Computed values

orthorhombic GeS2 in Fdd2; revPBE+D3; volume 24.5 Å³/atom; vs measured: volume = 24.82 Å³/atom (diffraction)
tolbachite (CuCl2) in C2/m; LAK; volume 22.6 Å³/atom; vs measured: volume = 21.92 Å³/atom (diffraction)
orthorhombic Ga2Sn2S5 in Pna2_1; RPBE; volume 27.1 Å³/atom; vs measured: volume = 23.33 Å³/atom (diffraction)
titanium nitride; vdW-DF-cx; TO phonon at Γ 537 cm⁻¹
potassium chloride; AM05; longitudinal speed of sound 3.78 km/s; transverse speed of sound 2.17 km/s; Debye temperature 223 K; vs measured: longitudinal speed of sound = 3.92 km/s (298 K), transverse speed of sound = 2.18 km/s (sylvite, isotropic polycrystal average), Debye temperature = 230 K (low-temperature value)
Cu2ZnSnSe4 in I-42m; PET-MAD, harmonic, on a structure that the potential relaxed and DFT didn't (remark: without LO-TO splitting); highest zone-center phonon frequency 216 cm-1; vs measured: Cu2ZnSnSe4 (I-4): highest zone-centre phonon = 236 cm⁻¹ (powder, Raman)
C15 ScNi2; r2SCAN+D4; lattice constant a 6.827 Å; vs measured: a = 6.906 Å (diffraction)
monoclinic BaTe4O9 in C2/c; hybrid DFT (HSE06); computed band gap 4.39 eV
K4Si23 in Pm-3n; r2SCAN0; Debye temperature 586 K; vs measured: Debye temperature = 577 K (type-I clathrate)
orthorhombic Mg10Si3O14(OH)4 in Pnn2; hybrid DFT (HSE06); isotropic shear modulus 97.0 GPa; isotropic Young's modulus 240 GPa; isotropic Poisson's ratio 0.235; elastic constant C11 278 GPa; elastic constant C12 68.6 GPa; elastic constant C13 96.3 GPa; vs measured: Mg10Si3O14(OH)4 (superhydrous B, Pnnm): shear modulus = 96.99 GPa (Hill average of single-crystal elastic constants), Poisson's ratio = 0.24 (Hill average of single-crystal elastic constants)
chalcopyrite silver indium selenide; DFT (r2SCAN); formation energy -0.53 eV/atom; vs measured: formation enthalpy = -241.8 kJ/mol, or -0.6265 eV/atom
B2 ScCu; optB86b-vdW; volume 16.8 Å³/atom; vs measured: volume = 17.26 Å³/atom (diffraction)
ruthenium; vdW-DF2; volume 14.9 Å³/atom; vs measured: volume = 13.57 Å³/atom (diffraction)
tetragonal pentamolybdenum trisilicide in I4/mcm; DFT (r2SCAN); volume 14.3 Å³/atom; vs measured: volume = 14.17 Å³/atom (diffraction)
matlockite-type strontium fluorochloride in P4/nmm; DFT (r2SCAN); volume 19.8 Å³/atom; vs measured: volume = 19.74 Å³/atom (diffraction)
monoclinic Cu2GeS3 in Cc; B3LYP; elastic constant C33 122 GPa; elastic constant C44 30.5 GPa; elastic constant C66 37.6 GPa
orthorhombic CsErZnSe3 in Cmcm; vdW-DF-cx (remark: 4f levels left out); computed least direct gap 2.13 eV; vs measured: optical gap = 2.56 eV (for the face normal to the 10.9 Å axis, at an unstated temperature, by optical absorption, on a single crystal)
antiferroelectric orthorhombic lead hafnate; SCAN; volume 13.9 Å³/atom; vs measured: volume = 14.10 Å³/atom (100 K, diffraction)
orthorhombic thorium sesquisulfide in Pnma; SCAN; lattice constant a 10.831 Å; lattice constant b 3.921 Å; lattice constant c 10.979 Å; vs measured: a = 10.99, b = 3.96, c = 10.85 Å (diffraction, on the paper's own axes)
tetragonal Cu4O3 in I4_1/amd; HSEsol; computed least direct gap 2.47 eV; vs measured: Cu4O3 (tetragonal paramelaconite, I41/amd): smallest direct gap = 1.65 eV (film, UV-vis transmittance and reflectance)
Ti2AlC MAX phase in P6_3/mmc; r2SCAN+rVV10 (remark: without LO-TO splitting); highest zone-center phonon frequency 655 cm-1
HoPt3 in Pm-3m; SCAN; lattice constant a 4.041 Å; vs measured: a = 4.058 Å (ordered Cu3Au type)
olivine cobalt orthosilicate; rev-vdW-DF2; spin moment of Co 2.43 μB; vs measured: ordered moment = 3.35 μB (single crystal, for Co, Co2 site (4c), neutron diffraction)
anatase (titanium dioxide); DFT-PBE; formation energy -3.05 eV/atom; vs measured: formation enthalpy = -912.5 kJ/mol (anatase, 298 K)
orthorhombic YNiGe3 in Cmmm; optB86b-vdW; lattice constant a 4.081 Å; lattice constant b 21.551 Å; lattice constant c 4.069 Å; vs measured: a = 4.054, b = 21.52, c = 4.062 Å (orthorhombic SmNiGe3-type, 300 K, Cmmm setting, powder x-ray diffraction with Si reference, on the paper's own axes)
monoclinic Bi4O3(BO3)2 in P2_1/c; r2SCAN0; volume 13.5 Å³/atom; vs measured: volume = 13.55 Å³/atom (diffraction)
trigonal cesium antimony iodide in P-3m1; r2SCANh; formation energy -1.05 eV/atom
trigonal TlAgSe2 in P-31m; rVV10; formation energy 0.10 eV/atom
orthorhombic copper cadmium germanium sulfide; vdW-DF3-opt2; formation energy -0.45 eV/atom
InPS4 in I-4; rVV10; formation energy -0.38 eV/atom
CsSmCdSe3 in Cmcm; AM05; lattice constant a 4.306 Å; lattice constant b 16.179 Å; lattice constant c 11.180 Å; vs measured: a = 4.3, b = 15.779, c = 11.201 Å (153 K, diffraction, on the paper's own axes)
WB4 in P63/mmc; rev-vdW-DF2; lattice constant a 2.950 Å; lattice constant c 10.992 Å